PET-OMat-S (machine-learned potential) gives a neutral N monovacancy (VN) (site 3 of 4) in ordered Ga₀.₇₅Al₀.₂₅N in #156 (32-atom cell, from the pure elements) an E_form of 4.2 eV.
MACE-MPA-0 (machine-learned potential) gives the (100) surface of Co2HfSi2 in I4/mmm (7.4 Å film) a surface formation energy of 2.4 J/m2.
PET-MAD-S 1.6 (machine-learned potential) predicts that Ta at the Ti position (TaTi) (site 1 of 2) in Ti₃WO₈ in #65 (1 in 6) has a substitutional energy of 1.0 eV.
LDA predicts that Ti2GeSiO8 in C2 has a theoretical electronic band gap of 4.0 eV.
PBE predicts that the SnGe₂SeTe₂(112̄0) surface in #156 (4.2 Å film) has a theoretical electronic band gap of 0.5 eV.
PBE+D3(BJ) gives ordered HfSe₀.₇₅S₁.₂₅ in #8 a volume per atom of 23 Å³ per atom.
PET-OMat-S+D3(BJ) (machine-learned potential) predicts that neutral antisite In on the P sublattice (InP) (next to 3 Ga and 1 In) in ordered In₀.₅Ga₀.₅P in #156 (36-atom cell, from the pure elements) has an E_form of 2.5 eV.
PBE gives a (11-20) film of InGaSb2 (about 9 Å thick, with P for the outermost Sb) an IP of 5.0 eV.
PBE gives a neutral Cl vacancy (site 2 of 4) in Rb4FeSbCl12 in P4/mmm (36-atom cell) (remark: doubtful) a spin polarisation near the Fermi level of 28.47 %.
optB88-vdW predicts that Sb at the Mo position (SbMo) in MoNbS₄ in #187 (1 in 4) (remark: doubtful: it includes the strain energy of another functional's geometry) has a substitutional energy of 4.9 eV.
PBEsol gives SnAuCe in #186 a density of states within about 0.4 eV of the Fermi energy of 1.673 states/eV per atom, a spin polarisation near the Fermi level of 79.79 % and a maximum site-projected spin moment of 0.855 μB.
PBE predicts that the hexagonal close-packed Rh(112̄0) surface (5.5 Å film) has a density of states within about 0.2 eV of the Fermi energy of 2.094 states/eV per atom.
r2SCAN+D3(BJ) predicts that N substituting for C (site 3 of 10) in TiSiC2 in Cm (1 in 20) (remark: doubtful: it includes the strain energy of another functional's geometry) has a substitutional energy of -2.6 eV.
BLYP predicts that the Mn₂LaSi₂(101) surface in #139 (11.1 Å film) has a theoretical electronic band gap of 0.0 eV.
PET-OMat-S (machine-learned potential) gives AlNiRuTi in #99 a compression modulus of 178 GPa.
PBEsol gives Cu₃InO₂ in #166 a density of states within about 0.4 eV of the Fermi energy of 0.114 states/eV per atom.
r2SCAN gives a thin film exposing the (110) face of WCs₂Cl₆ (about 7 Å thick) a workfunction of 4.2 eV.
PBE predicts that B substituting for C (site 6 of 6) in GeSi5C6 in P3m1 (1 in 24) has a substitutional energy of 1.6 eV.
optB86b-vdW predicts that a thin film exposing the (112̄0) face of GaLiTe₂ (about 11 Å thick (on the ordered crystal's own axes)) has a theoretical minimum direct energy gap of 0.623 eV.
PBE+D3(BJ) gives a two-dimensional crystal of BiSbTe₃ in #11 (2 layers) an IP of 4.8 eV.
PBE predicts that neutral Cu in an interstitial position (Cuᵢ) in Si in #164 (36-atom cell) has a max. displacement of host atoms of 0.033 Å.
rigid-ion Morse (force field) gives the (110) surface of SiGeO4 in I41md (6.5 Å film) a surface formation energy of 1.9 J/m2.
r2SCAN gives beta-HgS in F-43m a volume per atom of 26 Å³ per atom. In experiments on HgS (F-43m), the volume is 25.05 Å³/atom (diffraction).
LAK gives a neutral Si-on-Mo antisite in MoSi3C4 in P3m1 (32-atom cell) a density of states within about 0.4 eV of the Fermi energy of 0.204 states/eV per atom.
r2SCAN predicts that AlB2-type HfB₂ has a density of states within about 0.4 eV of the Fermi energy of 0.086 states/eV per atom.
r2SCAN predicts that neutral Li in an interstitial position (Liᵢ) in ordered In₀.₈Al₀.₂As₀.₂P₀.₈ in #8 (30-atom cell) has a max. displacement of host atoms of 0.096 Å.
PBE predicts that a neutral Mo monovacancy (VMo) (site 2 of 2) in MoN in #194 (32-atom cell) has a density of states within about 0.4 eV of the Fermi energy of 0.401 states/eV per atom.
PBE0@PBE gives the ordered In₀.₅Al₀.₅N(112̄0) surface in #156 (6.6 Å film) a theoretical minimum direct energy gap of 2.873 eV. When In0.5Al0.5N (alloy, wurtzite, P63mc) is measured, the optical gap is 2.56 eV (film, sputtered on sapphire, degenerate n-type 10^20-10^21 cm-3, Burstein-Moss shifted).
MACE-MPA-0 (machine-learned potential) predicts that ordered HfGe₀.₅Si₁.₅N₄ in #6 has a volume per atom of 13 Å³ per atom.
LDA predicts that a two-dimensional crystal of WNbO₄ in #8 (1 layer) has a workfunction of 7.5 eV.
PW91 gives Mg₃AsP in #67 (remark: doubtful: the cell and its end members may not have kept one structure) a ΔH_mix relative to Mg₃P₂ (Pn3̄m) and Mg₃As₂ (Pn3̄m) of 1.511 meV per atom.
PBE predicts that the (111) surface of Ni in Fm-3m (10.0 Å film) has a density of states within about 0.2 eV of the Fermi energy of 1.669 states/eV per atom, a spin polarisation near the Fermi level of -80.01 % and a maximum site-projected spin moment of 0.720 μB.